| Formula | Symmetry | System | Method | Remark | Result | measured |
|---|---|---|---|---|---|---|
| Bi2Te2S | - | sheet, +2% biaxial strain in its plane | GLLB-SC | - | effective mass of electrons 0.11 m0 | - |
| monoclinic WO3 | #14 | under uniaxial strain of +1% in the [100] direction | DFT-PBE | doubtful | harmonic average of the effective mass of holes over crystal directions 1.665 m0 | - |
| trigonal Mo2STe3 | #156 | ordered P3m1 structure with 18% unlike-atom pairs | rev-vdW-DF2 | - | E − E(P3m1 order, 22% unlike pairs) -0.481 meV/atom | - |
| h-BN | - | +2% strain along [1-100], no Poisson relaxation | rev-vdW-DF2 | - | effective mass of electrons 0.52 m0 | - |
| zinc-blende ZnS | F-43m | +3% biaxial strain in the (001) plane | PET-OMat-S (machine-learned potential) | - | volume 20.7 Å^3/atom | unstrained ZnS (F-43m): volume = 19.09 Å³/atom (diffraction) |
| rhombohedral Na2TaNbO6 | #146 | - | DFT-PBE | without LO-TO splitting | highest Γ-point phonon frequency 897 cm-1 | - |
| hexagonal ScZn2Se3F | #187 | - | DFT (r2SCAN) | - | volume 17.6 Å^3/atom | - |
| orthorhombic In4GaP2As3 | #44 | ε_biax = +2% in the (100) plane | DFT-PBE | - | a 4.200 angstrom; b 4.335 angstrom; c 30.67 angstrom; ρ 4.852 g/cc; mean nearest-neighbour (NN) spacing 2.602 angstrom; shortest bond length from In to its first coordination sphere 2.601 angstrom | - |